DFT results

LDA predicts that MgHfN2 [I41/amd] has a volume of 10.8 Å³/atom.

HISS predicts that AgCuIn4 [P4/mmm] has a volume of 22.5 Å³/atom.

MS-PBEl predicts that TaWGe2Si2 [Cmmm] has a volume of 14.7 Å³/atom.

GGA-PBEsol predicts that In4S5Te [C2/m] has a volume of 24.2 Å³/atom.

GGA-PBEsol predicts that TiMoC [R-3m] has a volume of 12.4 Å³/atom.

PET-OMAD-S (machine-learned potential) predicts that Mg5Sc3 [I4/mmm] has a volume of 22.4 Å³/atom.

WC predicts that SnGeSeTe [P4mm] (at 4.5 GPa) has a volume of 25.5 Å³/atom.

PET-OMAD-S (machine-learned potential) gives TaSi3Ge4 [R3m] a volume of 21.8 Å³/atom.

GGA-PBEsol predicts that SrPdAs [P63/mmc] has a volume of 23.2 Å³/atom.

r2SCAN+D3(BJ)-ATM predicts that ordered Cd0.5Hg0.5S [R3m] (at 4.5 GPa) has a volume of 23.9 Å³/atom.

optPBE-vdW predicts that SiGe9 [I-4m2] has a volume of 23.7 Å³/atom.

SevenNet-0 (machine-learned potential) gives CsLiMnTe2 [I-4m2] (remark: not the ground state) a volume of 34.2 Å³/atom.

r²SCAN gives LaAuZnP2 [P3m1] a volume of 20.8 Å³/atom.

MACE-MPA-0 (machine-learned potential) predicts that Ti2NiAu [P4mm] (-2.4% biaxial strain in the (100) plane) has a volume of 15.0 Å³/atom.

rVV10 predicts that ZrTa3Si4Te4 [I4mm] (+2.4% biaxial strain in the (001) plane) has a volume of 22.8 Å³/atom.

mBEEF predicts that Na3VO4 [P-43m] has a volume of 14.7 Å³/atom.

SevenNet-0 (machine-learned potential) predicts that K3SbSe3 [R3m] has a volume of 35.3 Å³/atom. As measured, K3SbSe3 (P213) has a volume of 33.51 Å³/atom (diffraction).

r²SCAN gives Y2C [P-3m1] a volume of 23.3 Å³/atom. In the lab, Y2C (R-3m) shows a volume of 22.71 Å³/atom (diffraction).

HSE gives KNa2TlBrCl3 [Pm] a volume of 28.8 Å³/atom.

SevenNet-0 (machine-learned potential) gives Ga2BiAsO8 [Cmmm] a volume of 11.2 Å³/atom.

HISS gives CoAgTe4 [P2/m] (at 1.5 GPa) a volume of 24.8 Å³/atom.

HSE06+D3 predicts that ordered Hf0.25Zr0.75I2 [R3m] has a volume of 30.7 Å³/atom.

r2SCAN+rVV10 gives InPbTe [R-3m] a volume of 37.6 Å³/atom.

LDA gives Cs2Ga2BiAsO [Cm] a volume of 27.4 Å³/atom.